Simulation summary

Within WC, HfZrMo4 in F-43m is found to have a mean density of states in a window of roughly ±0.4 eV centred on E_F of 0.603 states/eV per atom.
Within r²SCAN, the (1 1 0) surface plane of bcc lithium metal (12.1 Å film) is found to have a work function φ of 3.2 eV. When Li (Im-3m) is measured, the work function is 2.9 eV.
Sn substituting for Sb in Na2Mn2AsSb in P4mm (1 in 4) was studied in GGA-PBEsol (remark: not the ground state), where its mean density of states in a window of roughly ±0.4 eV centred on E_F equals 0.639 states/eV per atom, its spin polarization near the Fermi level equals -14.92 %, its total magnetization of the cell equals 16.78 μB and its maximum spin magnetic moment on a single atom equals 2.278 μB.
Within GGA-PBEsol, the (112̄0) surface plane of NaTaN₂ in R3̄m (6.2 Å film) is found to have an EA of 2.4 eV.
Ba₂CaMoO₆ in I4/m was studied in r²SCAN, where its lattice parameter along the a axis equals 5.918 angstrom and its length of lattice vector c equals 8.429 angstrom. In the lab, it shows a = 5.901, c = 8.393 Å (tetragonal tilted double perovskite (a0a0c-), 10 K, TOF neutron powder diffraction).
Within GGA-PBEsol, the neutral aluminum vacancy in aluminium phosphide (AlP) in Pa3̄ (32-atom cell, Al-rich) is found to have an energy of formation of 3.5 eV.
The (101̄0) surface plane of wurtzite cadmium selenide in P6₃mc (18.7 Å film) was studied in MS2, where its IP equals 5.8 eV. When CdSe (wurtzite, P63mc) is measured, the ionisation energy is 6.62 eV (photothreshold).
A freestanding sheet of SnGeS₂ was studied in r²SCAN+rVV10, where its calculated energy band gap equals 1.1 eV.
Within EAM (force field), the (100) surface of AgCuAl in I4mm (14.2 Å film) is found to have an E_surf of 1.3 J/m².
Within GGA-PBE, the (1 0 0) surface plane of In₃Ga₂As₄Sb in Imm2 (4.2 Å film) is found to have a calculated lowest direct band-gap energy E_dir of 1.064 eV.
The (101̄0) surface plane of wurtzite indium(III) phosphide in P6₃mc (3.6 Å film) was studied in GGA-PBE, where its EA equals 3.6 eV. In the lab, InP (cubic, F-43m) shows an electron affinity of 4.38 eV.
The (1 1 0) surface plane of CsCl-type MgPd in Pm3̄m (9.0 Å film) was studied in GGA-PBEsol, where its E_surf equals 1.4 J/m².